| formula | symmetry | case | functional | theoretical band gap [eV] | observed |
|---|---|---|---|---|---|
| CuNCO | P2_1/m | -0.75% equibiaxial strain in (001) | r²SCAN+D3(BJ) | 3.01 | - |
| CaPb3Ge2O8 | C2 | -0.5% strain applied along the [010] axis | HSE | 4.03 | - |
| C16H10ZnN4S4 | C2 | +1% equibiaxial strain in (010) | HSE06+D3(BJ) | 3.59 | - |
| CsRb2I3Br6 | C2/m | - | HSE | 2.98 | - |
| Sr2Cu2CdGe3 | Amm2 | - | HSE | 0.00 | - |
| Sr2CuO2Cl2 | I4/mmm | +3% uniaxial strain along [110] | revTPSS | 0.00 | unstrained Sr2CuO2Cl2 (I4/mmm): optical gap = 2.0 eV (roughly, at the peak of the charge-transfer exciton, at an unstated temperature, from the optical absorption spectrum) |
| Na4LiI5 | R-3m | -1% biaxial strain in the (11-20) plane | HSE | 4.69 | - |
| Hg3Zn3SSe5 | P3m1 | at the lattice parameters of Hg3Cd3SSe5 | GGA-PBEsol | 0.00 | - |
| Ti4AlC2O | P-6m2 | at the lattice parameters of Ti4GaC2O | HSE | 0.00 | - |
| CsKInBi | R3m | at p = 0.5 GPa | HSE | 0.65 | - |
| CdHgZn2Te4 | Cm | +1% equibiaxial strain in (001) | HSE06@PBE | 1.00 | - |
| CaMn2O5 | Pmmn | +2% strain applied along the [001] axis | HSE | 1.86 | - |